Benchmark for briartite (Cu2FeGeS4)

Lattice constant c: calculated: DFT-PBEsol 10.37 Å | measured: 10.527 Å (tetragonal)
Lattice constant a: calculated: DFT-PBEsol 5.244 Å | measured: 5.33 Å (tetragonal)
Volume: calculated: PET-OMat-S (machine-learned potential) 18.69 Å³/atom; DFT-PBEsol 17.78 Å³/atom; DFT-PBE 18.75 Å³/atom; DFT-r2SCAN 18.41 Å³/atom; SevenNet-0 (machine-learned potential) 18.75 Å³/atom; r²SCAN+U 18.67 Å³/atom | measured: 18.63 Å³/atom (diffraction)
Density: calculated: DFT-PBE 4.25 g/cm³; DFT-PBEsol 4.469 g/cm³; r²SCAN+U 4.27 g/cm³; DFT-r2SCAN 4.33 g/cm³ | measured: 4.25 g/cm³ (tetragonal, experimental density); 4.26 g/cm³ (tetragonal, X-ray density)